DFT results

hexagonal TiCd$_2$ [P6$_3$/mmc] / SevenNet-0 (machine-learned potential) (remark: without LO-TO splitting) / highest Γ-point phonon frequency: 321 cm^-1
hexagonal Na$_2$CdSn [P6$_3$/mmc] / DFT (PBE) (remark: without LO-TO splitting) / highest Γ-point phonon frequency: 166 cm^-1
SnHfO4 [Cmmm], on the lattice of SnGeO4 / DFT-LDA (remark: without LO-TO splitting) / highest Γ-point phonon frequency: 965 cm^-1
Sr2ScTaO6 [Pmm2] / SevenNet-l3i5 (machine-learned potential) (remark: without LO-TO splitting) / highest Γ-point phonon frequency: 769 cm^-1
trigonal BaAlGeH [P3m1], ε_[0001] = -0.75%, uniaxial / DFT (PBEsol) (remark: without LO-TO splitting) / highest Γ-point phonon frequency: 1245 cm^-1 [experiment: unstrained BaAlGeH (P3m1): highest zone-centre phonon = 1250 cm⁻¹ (powder, infrared and inelastic neutron scattering)]
orthorhombic TaRe [Cmmm], ε_[010] = -0.5%, uniaxial / PET-OMat-S (machine-learned potential) (remark: without LO-TO splitting) / highest Γ-point phonon frequency: 196 cm^-1
NiAs2 [Fm-3m], +1.5% uniaxial strain along [110], other dimensions held / DFT (PBE) (remark: without LO-TO splitting) / highest Γ-point phonon frequency: 165 cm^-1
cubic B$_4$P$_3$N [P$\bar{4}$3m] / SevenNet-l3i5 (machine-learned potential) (remark: without LO-TO splitting) / highest Γ-point phonon frequency: 917 cm^-1
Nb2Mo [P-3m1] / PET-OMAD-S (machine-learned potential) (remark: without LO-TO splitting) / highest Γ-point phonon frequency: 187 cm^-1
HgZnSeTe [R3m], -1% uniaxial strain along [0001] / MACE-MPA-0 (machine-learned potential) (remark: without LO-TO splitting) / highest Γ-point phonon frequency: 187 cm^-1
cubic Zr$_3$Sn [Fm$\bar{3}$m], cell parameters taken from Ti$_3$Sn / PET-OMat-S (machine-learned potential) (remark: without LO-TO splitting) / highest Γ-point phonon frequency: 239 cm^-1
rhombohedral NaSbTe$_2$ [R$\bar{3}$m], ε_[0001] = +3.6%, uniaxial / PBE+D3(BJ) (remark: doubtful; without LO-TO splitting) / highest Γ-point phonon frequency: 254 cm^-1
orthorhombic Nb$_2$O$_5$ (niobium pentoxide) [Pmmn], ε_[001] = +1%, uniaxial / DFT (PBEsol) (remark: without LO-TO splitting) / highest Γ-point phonon frequency: 963 cm^-1 [experiment: unstrained Nb2O5 (H, P2/m): highest zone-centre phonon = 995 cm⁻¹ (298 K)]
tetragonal FePtNi$_6$ [P4/mmm] / PET-OMat-S (machine-learned potential) (remark: without LO-TO splitting) / highest Γ-point phonon frequency: 273 cm^-1
trigonal InAl$_2$As$_3$ [P3m1], ε_[0001] = +1.6%, uniaxial / GFN1-xTB (tight binding) (remark: without LO-TO splitting) / highest Γ-point phonon frequency: 346 cm^-1
tetragonal hafnium oxide / PET-OMat-S (machine-learned potential) (remark: without LO-TO splitting) / highest Γ-point phonon frequency: 659 cm^-1 [experiment: HfO2 (monoclinic, P21/c): highest zone-centre phonon = 774 cm⁻¹ (highest Raman-active mode, Raman spectroscopy)]
tetragonal Ga$_3$AsSb$_2$ [I$\bar{4}$m2], ε_[001] = +1.2%, uniaxial / r2SCAN meta-GGA (remark: without LO-TO splitting) / highest Γ-point phonon frequency: 243 cm^-1
trigonal In$_3$BN$_4$ [P3m1] / SevenNet-0 (machine-learned potential) (remark: without LO-TO splitting) / highest Γ-point phonon frequency: 1126 cm^-1
cubic Sc$_2$AgSn [F$\bar{4}$3m], cell parameters taken from Li$_2$AgSn / MACE-MPA-0 (machine-learned potential) (remark: without LO-TO splitting) / highest Γ-point phonon frequency: 237 cm^-1
trigonal MgZn$_2$Se$_3$ [P3m1] / DFT-LDA (remark: without LO-TO splitting) / highest Γ-point phonon frequency: 351 cm^-1
hexagonal BN (boron nitride) [P$\bar{6}$m2], (0001) in-plane biaxial strain of +3% / optB88-vdW (remark: without LO-TO splitting) / highest Γ-point phonon frequency: 1215 cm^-1 [experiment: unstrained BN (hexagonal, AA' stacking, P63/mmc): highest zone-centre phonon = 1366 cm⁻¹ (Raman spectroscopy)]
rhombohedral Y$_2$O$_3$ (yttrium oxide) [R$\bar{3}$c], (0001) in-plane biaxial strain of +1.5% / DFT (PBE) (remark: without LO-TO splitting) / highest Γ-point phonon frequency: 548 cm^-1 [experiment: unstrained Y2O3 (Ia-3): highest zone-centre phonon = 592 cm⁻¹ (powder, Raman)]
tetragonal KMgAs [P4/nmm], cell parameters taken from KMgSb / r2SCAN meta-GGA (remark: without LO-TO splitting) / highest Γ-point phonon frequency: 268 cm^-1
rhombohedral Al$_5$P$_3$As$_2$ [R3m] / PET-OMat-S (machine-learned potential) (remark: without LO-TO splitting) / highest Γ-point phonon frequency: 455 cm^-1